Calculated properties

## B6Mn12Th (space group C2/m)
DFT-r2SCAN results
mean atomic volume: 11 Å^3/atom

## Br4Pt (space group I-43m)
r²SCAN+rVV10 results
mean atomic volume: 28 Å^3/atom

## SiU (space group Pnma)
DFT-r2SCAN results
mean atomic volume: 22 Å^3/atom

## H7Li2Ti6 (space group Fm-3m)
DFT-r2SCAN results
mean atomic volume: 9 Å^3/atom

## NaV2F5 (space group I4mm)
r²SCAN+U results
mean atomic volume: 14 Å^3/atom

## ClLi5Te2 (space group P3m1)
HSEsol results
mean atomic volume: 22 Å^3/atom

## Cu3MoCl6 (space group P31m)
r²SCAN+rVV10 results
mean atomic volume: 21 Å^3/atom

## Ag2BiLaTe4 (space group P2/m)
r²SCAN+rVV10 results
mean atomic volume: 30 Å^3/atom

## Al3Co2Li9 (space group P4/mmm)
DFT-PBE results
mean atomic volume: 16 Å^3/atom

## cubic Br6K2Pt (space group Fm-3m)
r²SCAN+D3 results
mean atomic volume: 30 Å^3/atom
experimental value: volume 30.80 Å³/atom (diffraction)

## AuCsSe3 (space group C2/c)
DFT-PBE results
mean atomic volume: 35 Å^3/atom
experimental value: volume 31.67 Å³/atom (diffraction)

## RhO(OH) (space group Pmn21)
r²SCAN+U results
mean atomic volume: 8 Å^3/atom